formula, space group, theory, mean atomic volume [Å³ per atom], lab value
Ca5ZnO6, C2/m, r2SCAN, 13.1, -
chalcopyrite magnesium silicon arsenide, -, r2SCAN+rVV10, 23.1, -
PtAlO4, I4_1md, PBE0, 9.8, -
indium monotelluride, Fm-3m, r2SCAN+rVV10, 29.6, volume 29.22 Å³/atom (diffraction)
TaPd9Sn2, P4/mmm, r2SCAN, 15.8, -
Y4GeTe3, Pm-3m, r2SCAN, 28.4, -
LuGe2, Cmcm, PBEsol, 19.2, -
wurtzite beryllium oxide, P6_3mc, r2SCAN, 6.9, volume 6.90 Å³/atom (diffraction)
Tl2Cu2SnTe4, Fmm2, HSE06, 29.4, -
La4SiO2, Cmcm, r2SCAN, 22.7, -
Zn4Te3Se, P-43m, HSE06, 27.5, -
Ge3AsP2, C2/m, r2SCAN+D4, 22.4, -
InAsSe, Pnma, r2SCAN+rVV10, 26.8, -
Th4C3, R-3m, r2SCAN+rVV10, 21.7, -
Rb2AgCrCl6, Fm-3m, r2SCAN, 25.8, -
Fe3Ir, P4/mmm, r2SCAN, 12.7, -
BaAg2Au3, P6/mmm, r2SCAN, 22.3, -
Ca2MnSnO6, P2_1/c, r2SCAN+U, 11.3, -
TeSe2, P-3m1, r2SCAN+rVV10, 27.4, -
AgCu2SbS4, I-42m, r2SCAN, 20.8, -
Co2Ge3, C2/c, r2SCAN, 14.7, -
Cd4ZnS5, R3m, HSE06+D3, 23.4, -
CsHoCdTe3, Cmcm, r2SCAN+rVV10, 36.6, "volume 36.72 Å³/atom (293 K, diffraction)"
CsCd2Br5, P21/m, r2SCAN+rVV10, 32.5, -